tetragonal VTa5 [P4/mmm, No. 123], [110] axis strained uniaxially by -3% by HSE06 => lowest ω_opt(Γ) (< 0 if imaginary) 41.85 1/cm
ZnMnF6 [R-3] by r2SCAN+rVV10 => net spin moment 0.38 Bohr magnetons per atom; vs experiment: saturation moment per atom = 0.359 μB (LiSbF6 type, 4.2 K, magnetization vs 1/H)
orthorhombic TeO2 [Fdd2, No. 43], at 5 GPa by rMS-RPBEl => V/N 15.0 Å³ per atom; vs experiment: TeO2 (P41212) at ambient pressure: volume = 14.70 Å³/atom (diffraction)
orthorhombic NiMnBaSbAs [C222_1, No. 20] by PBEsol+SOC => net spin moment 0.60 Bohr magnetons per atom
hexagonal InTi4N2S [P-6m2, No. 187] by SevenNet-l3i5 (machine-learned potential) => bulk modulus B_0 167 GPa
ZnGaSbTe [R3m] by PBEsol => bulk modulus B_0 50 GPa
orthorhombic MoVN [Imma, No. 74], with the lattice vectors of TiMoN by r2SCAN => electronic density of states near the Fermi level (within about 0.2 eV) 0.546 states/eV per atom, Drude plasma energy ħω_p averaged over directions 3.121 eV, mean ρ_0 × λ over crystal directions 16.80 10⁻¹⁶ Ω m²
InGa4P5 [R3m], -2% uniaxial strain along [0001] by MACE-MPA-0 (machine-learned potential) => strain-induced change in total energy 3.383 meV atom⁻¹, σ (uniaxial, tension positive) -2.445 GPa